Within PBE, AuCuMg2Sn2 in P-4m2 is found to have a density of electronic states g(E) within roughly 0.4 eV on either side of the Fermi level of 0.343 states/eV per atom.
Within PBE, the In(V) defect in B2MnO6V in R-3 (1 out of 4) is found to have an a of 4.695 Å, a c of 14.95 Å, an average distance from the dopant site to its 6 nearest neighbors of 2.172 Å and an atomic volume change ΔΩ/Ω0 of 2.130 %.
Ga2InN3 in Cmc21 was studied in HSE06@PBE, where its calculated band gap Eg equals 2.16 eV.
A neutral H interstitial in Ti in P6/mmm (36-atom cell, from the pure elements) was studied in PBEsol, where its E_form equals -0.61 eV.
AgAuK2O4 in P-1 was studied in PBE, where its mean atomic volume equals 16.1 A^3/atom.
Within PET-MAD-S 1.6 (machine-learned potential), a (11-20) slab of ordered SnS0.5Se0.5 in R-3m (d_slab = 4.2 Å) is found to have a specific surface energy of 0.12 J/m².
A (100) slab of GeSiTi in Fdd2 (d_slab = 3.7 Å) was studied in PET-OMAD-S (machine-learned potential), where its specific surface energy equals 1.84 J/m².
A 2D slab of boron nitride in P-6m2 (1-layer) was studied in rev-vdW-DF2, where its conduction-band effective mass equals 0.95 m_e.
Within PET-OMat-S (machine-learned potential), a (100) slab of AsGa3Sb2 in I-4m2 (d_slab = 10.6 Å) is found to have a specific surface energy of 0.45 J/m².
Within r²SCAN, ordered Sn0.125Ge0.25Si0.625 in P3m1 is found to have an a of 3.966 Å and a c of 13.12 Å.
Within SevenNet-l3i5 (machine-learned potential), the (010) surface of HfTiO4 in Pc (5.3 Å film) (remark: doubtful) is found to have a specific surface energy of 0.58 J/m².
ordered Ba0.5Sr0.5TeO3 in Pm was studied in PBEsol, where its average bond length from Sr to its 7 closest atoms equals 2.678 Å.
Within PBE, a (100) slab of Co2GeLaSi in I4mm (d_slab = 6.0 Å) is found to have an avg. NN distance rNN of 2.391 Å, a film thickness measured between the outermost atomic centers of 4.342 Å and a shortest interatomic distance of 2.167 Å.
Within r²SCAN, a (100) slab of KRbS3 in Cmc21 (d_slab = 14.7 Å) is found to have a VBM depth below vacuum of 4.79 eV.
The (10-10) surface of Ta5NbN6 in P-62m (13.5 Å film) was studied in PBE, where its density of electronic states g(E) within roughly 0.2 eV on either side of the Fermi level equals 0.360 states/eV per atom.
Within HSE06@PBE, a (100) slab of lithium calcium germanate in I-42m (d_slab = 10.3 Å) is found to have an electron affinity χ of 3.03 eV.
Within r²SCAN, the neutral Si(Zn) defect in zinc metasilicate in R32 (40-atom cell, chemical potentials of the pure elements) (remark: doubtful: it includes the strain energy of another functional's geometry) is found to have an E_form of 2.30 eV.
Within MACE-MPA-0 (machine-learned potential), the neutral Nb(Mo) defect (site 2 of 3) in Mo3NbS7Se in P3m1 (36-atom cell, chemical potentials of the pure elements) (remark: doubtful: it includes the strain energy of another functional's geometry) is found to have an E_form of -0.33 eV.
The (10-10) surface of alpha-Ta2C in P-3m1 (8.0 Å film) was studied in PBEsol, where its specific surface energy equals 3.94 J/m².
W3Ge2Si4 in Fmm2 was studied in PET-OMat-S (machine-learned potential), where its bulk elastic modulus equals 198 GPa.
The neutral Va(O) defect in anti-K2NiF4-type Ca4OSb2 (35-atom cell, chemical potentials of the pure elements) was studied in vdW-DF, where its E_form equals 6.80 eV.
Within LDA, a (11-20) slab of Al2AsInP2 in P3m1 (d_slab = 6.0 Å) is found to have a VBM depth below vacuum of 5.72 eV.
A 2D slab of α-tin selenide in Pnma (number of layers: 2) was studied in WC, where its VBM depth below vacuum equals 4.40 eV. In experiments on SnSe (orthorhombic (GeS-type, Pnma)), the ionisation energy is 4.92 eV ((100) face, XPS secondary cut-off).
Within r²SCAN, a (0001) slab of C40 niobium disilicide (d_slab = 6.6 Å) is found to have a density of electronic states g(E) within roughly 0.2 eV on either side of the Fermi level of 0.812 states/eV per atom.